Computed values

TiSrN₂O₈ [C2/c], (100) in-plane biaxial strain of -1.2%
functional: DFT-PBEsol
average volume per atom: 11.3 Å³/atom

MgPbSe₂ [Amm2]
functional: GW (G0W0 from r2SCAN)
calculated minimum direct band gap: 1.708 eV

ordered Ge₀.₄Si₀.₆ [Imma], (010) in-plane biaxial strain of -1%
functional: Tersoff (force field)
average volume per atom: 20.7 Å³/atom

Mo₂Al₂WC₅ [R3m]
functional: SCAN+rVV10
remark: doubtful: it includes the strain energy of another functional's geometry
E_form: 0.19 eV per atom

PtRh₃Ca₂ [R3̄m]
functional: PET-OMat-S (machine-learned potential)
lowest optical phonon frequency at Γ (imaginary shown as negative): 86.34 cm^-1

ZnO [P3m1], (0001) in-plane biaxial strain of +1.2%
functional: PET-OMAD-S (machine-learned potential)
strain energy Es: 2.354 meV atom⁻¹
mean in-plane stress (negative in compression): 2.658 GPa

PbRhZrLi [F4̄3m]
functional: PET-OMat-S (machine-learned potential)
Hill-averaged shear modulus GH: 51.26 GPa
modulus of elasticity (Hill average): 133.4 GPa
second-order elastic constant C11: 156.8 GPa
second-order elastic constant C12: 89.48 GPa
second-order elastic constant C44: 67.92 GPa
isotropic Poisson ratio (VRH): 0.301

InCaSrN [Cmcm]
functional: DFT-PBEsol
E_form: -0.69 eV per atom

Hf₅C₄Se [R3̄m]
functional: OFR2
DOS within ~0.2 eV of EF: 0.410 states/eV per atom

In₂ZnSe₄ [R3m]
functional: r2SCAN+rVV10
remark: doubtful: it includes the strain energy of another functional's geometry
E_form: -0.67 eV per atom

nickeline (NiAs) [P6₃/mmc], (101̄0) in-plane biaxial strain of +3%
functional: DFT (r2SCAN)
DOS within ~0.2 eV of EF: 0.513 states/eV per atom
mean Fermi velocity ⟨vF⟩: 5.931 10⁵ m/s
strain energy Es: 14.70 meV atom⁻¹
mean in-plane stress (negative in compression): 5.645 GPa

SnPb₂SrTe₃S [Pm], using the CaPb₂SnTe₃S cell parameters
functional: DFT-PBEsol
hole effective mass mh* harmonically averaged over directions: 0.096 m_e

AlCo₃Ti₂ [P4/mmm], (001) in-plane biaxial strain of -0.75%
functional: DFT-PBEsol
DOS within ~0.2 eV of EF: 0.801 states/eV per atom
spin polarisation of the electronic states near the Fermi level: 20.96 %
max. atomic spin moment ms: 0.833 μ_B
magnetocrystalline anisotropy energy (positive for an easy axis): -0.003 meV atom⁻¹
MAE per unit volume (positive for easy-axis anisotropy): -0.045 MJ/m³
local orbital moment on the most magnetic species: 0.019 μ_B

InAgCoMg [P4̄2m]
functional: DFT (r2SCAN)
DOS within ~0.4 eV of EF: 0.356 states/eV per atom
spin polarisation of the electronic states near the Fermi level: -15.49 %
max. atomic spin moment ms: 1.776 μ_B

Sc3Al [P4/mmm], on the lattice of Pu3Al
functional: r2SCAN-L
DOS within ~0.4 eV of EF: 1.450 states/eV per atom

CdZrO3 [R-3]
functional: rMS-RPBEl
electron effective mass: 0.53 m_e

Zn₃GeO₄ [P1]
functional: hybrid DFT (HSE06)
energy at which optical absorption first reaches 10 per micrometre: 3.621 eV
spectral reflectance at 589 nm: 11.91 %
optical constant n at 589 nm: 2.054
k at 589 nm: 0.000
optical constant n at 193 nm: 1.936
k at 193 nm: 0.952

C8H8BrNO2 [P21]
functional: DFT (LDA)
calculated minimum direct band gap: 2.533 eV

Mg2NiGaO6 [R3], -1% biaxial strain in the (0001) plane
functional: GAM
net spin moment: 0.10 μ_B/atom

Ni₆Mn [C2/m]
functional: MEAM (force field)
bulk modulus: 181 GPa

CuAu-ordered CuInS2 [P-4m2]
functional: DFT-PBEsol
bulk modulus: 76 GPa
measured: CuInS2 (I-42d): bulk modulus = 75 GPa

CoMo [Pm3̄m]
functional: DFT-PBEsol
remark: not the ground state
average volume per atom: 13.0 Å³/atom

Ga₅RuU [P4/mmm]
functional: DFT-PBEsol
remark: not the ground state; without LO-TO splitting
highest-frequency Γ mode without LO–TO splitting: 267 cm^-1

CoPt12Ni3 [P4/mmm]
functional: MACE-MPA-0 (machine-learned potential)
E_form: -0.06 eV per atom

MgHf₄N₂O [P6̄m2]
functional: MS0
DOS within ~0.2 eV of EF: 0.294 states/eV per atom

ordered Hf₀.₅Zr₀.₅V₃Ge₂ [Amm2], (001) in-plane biaxial strain of +2.4%
functional: hybrid DFT (HSE06)
remark: doubtful: the average over energy may be far from the value at the Fermi level itself, and can even change the other way
DOS within ~0.4 eV of EF: 0.318 states/eV per atom

Zn2Cd2S3Se [Pmm2]
functional: WC
calculated minimum direct band gap: 1.125 eV

Ag₄Sr [I4/mmm]
functional: vdW-DF3-opt2
DOS within ~0.2 eV of EF: 0.380 states/eV per atom

delafossite AgInO₂, shear strain of +2.25% between the [11̄00] and [112̄0] directions
functional: DFT-PBEsol
calculated energy gap: 0.23 eV
measured: AgInO2 (R-3m): optical gap = 2.1 eV (from a Tauc plot, at an unstated temperature, by diffuse reflectance, on a powder)

AgTmS2 [R-3m]
functional: hybrid DFT (HSE06)
remark: doubtful: the cells may be in different spin or electronic states, so their differences needn't come from the stated change
net spin moment: 0.49 μ_B/atom

AgZnPS2O2 [C2]
functional: SG4
calculated minimum direct band gap: 2.757 eV

K₂SBr₃F₃ [Fmm2]
functional: hybrid DFT (HSE06)
E_form: -1.45 eV per atom